Computed values

compound  space group  case  functional  remark  result  lab value
MgY2ScN  P4/mmm  -  optB86b-vdW  -  volume 21.2 Å³ per atom  -
orthorhombic Ag₂B (silver boride)  No. 71  -  r2SCAN+SOC  -  volume 14.6 Å³ per atom  -
orthorhombic intermetallic NbW₃  No. 71  -  PBEsol+DMFT  -  largest lasting moment of a d shell in the paramagnet 0.000 μB; largest instantaneous moment of a d shell 1.700 μB; mass enhancement of the quasiparticles 1.019  -
cubic Fe  No. 225  at 5 GPa  PBEsol  doubtful  volume 9.7 Å³ per atom  Fe (Fm-3m) at ambient pressure: volume = 11.58 Å³/atom (diffraction)
cubic intermetallic TaFeNiAl  No. 216  -  revTPSS  -  magnetic moment 0.45 μB per atom  -
monoclinic CaPbCdO₂ICl  No. 8  -  r2SCAN  -  volume 23.3 Å³ per atom  -
rhombohedral intermetallic NbAl₃  No. 166  -  LDA  -  volume 15.2 Å³ per atom  -
orthorhombic intermetallic TaPd₂  No. 71  +3.6% (001) biaxial strain, out-of-plane dimension fixed  HSE06  doubtful: the average over energy may be far from the value at the Fermi level itself, and can even change the other way  density of states within about 0.2 eV of the Fermi level 0.477 states/eV per atom  -
orthorhombic KTlSeS  No. 46  +1.5% axial strain in the [010] direction  MS-PBEl  -  energy relative to the unstrained cell 0.433 meV/atom; uniaxial stress, positive in tension 0.351 GPa  -
hexagonal intermetallic ZrNiAl  No. 194  -  r2SCAN  -  volume 15.8 Å³ per atom  -
KGeP  P3m1  -  HSE06  -  theoretical band gap 1.36 eV  -
cubic Ba₂IrZnO₆ (barium iridium zinc oxide)  No. 225  at 6 GPa  r2SCAN  not the ground state  magnetic moment 0.30 μB per atom  -